Simulation summary

[PET-MAD-S 1.6 (machine-learned potential)] calcium copper arsenide CaCuAs [P63/mmc]: volume = 19.9 A^3/atom
[PET-MAD-S 1.6 (machine-learned potential)] intermetallic NbV4Rh [F-43m], -3% [001] uniaxial strain: volume = 14.0 A^3/atom
[PET-OMat-S (machine-learned potential)] intermetallic U2CoPtGa [Pmc21]: volume = 18.2 A^3/atom
[DFT (PBEsol)] BiGaTeO6 [P312]: volume = 12.9 A^3/atom
[r²SCAN+rVV10] p-chloranil (C6Cl4O2), -0.75% biaxial strain parallel to (001): volume = 16.2 A^3/atom [experiment: unstrained C6Cl4O2 (P21/c): volume 17.01 Å³/atom (100 K, diffraction)]
[r2SCAN meta-GGA] C15 LaOs2 [Fd-3m]: volume = 19.2 A^3/atom [experiment: volume 19.29 Å³/atom (diffraction)]
[rVV10] C23H6F10O2S2 [P-1], under an applied pressure of 1 GPa: volume = 10.7 A^3/atom [experiment: C23H6F10O2S2 (P-1) at ambient pressure: volume 12.06 Å³/atom (293 K, diffraction)]
[MACE-MPA-0 (machine-learned potential)] barium rhodium bismuth oxide BaRhBiO6 [P-31c]: volume = 17.2 A^3/atom
[DFT (PBEsol)] intermetallic Ru2In3Pb [Fmmm]: volume = 21.3 A^3/atom
[r2SCAN meta-GGA] SrRh2SiGe [I4mm]: volume = 18.5 A^3/atom
[DFT-LDA] ZrTiAg8 [C2/m]: volume = 16.5 A^3/atom
[r2SCAN meta-GGA] SrCaZnP2 [Cmc21], -1% biaxial strain in the (001) plane: volume = 23.2 A^3/atom